compound & space group & functional & average volume per atom [Å³/atom] & experiment \\
\hline
CsAg2Sc3Te6 & C2/m, #12 & r²SCAN+rVV10 & 31.0 & - \\
BaYbCo4O7 & Cc, #9 & r²SCAN+U & 13.4 & BaYbCo4O7 (P31c): volume 13.37 Å³/atom (diffraction) \\
RbTl4F12 & Im-3m & DFT-r2SCAN & 20.0 & - \\
Ru4H3BC12O12 & Cm, #8 & r²SCAN+rVV10 & 14.4 & volume 15.27 Å³/atom (diffraction) \\
AgIn6Ga2 & C2/m, #12 & DFT-r2SCAN & 24.0 & - \\
Y4ScP5 & I4/m, #87 & DFT-r2SCAN & 22.2 & - \\
BaP5 & P21/m & r²SCAN+rVV10 & 24.2 & - \\
Li2CeMoO4 & I-4m2, #119 & r²SCAN+U & 12.4 & - \\
Rb4LiCu3F12 & I4/mmm, #139 & DFT-r2SCAN & 13.6 & - \\
Rb2NaUSe4 & P2/m & r²SCAN+rVV10 & 30.7 & - \\
Fr4AmO4 & C2/m, #12 & r²SCAN+rVV10 & 25.7 & - \\
NaMnFeS3 & P2_1/m, #11 & DFT-r2SCAN & 20.4 & - \\
La2NiGaSi2 & Imm2, #44 & DFT-r2SCAN & 21.5 & - \\
V2I3Br & C2/m, #12 & r²SCAN+U+rVV10 & 31.3 & - \\
Cs10Te4S & I4/m, #87 & r²SCAN+rVV10 & 54.8 & - \\
RbAgRuBr6 & C2, #5 & r²SCAN+rVV10 & 33.5 & - \\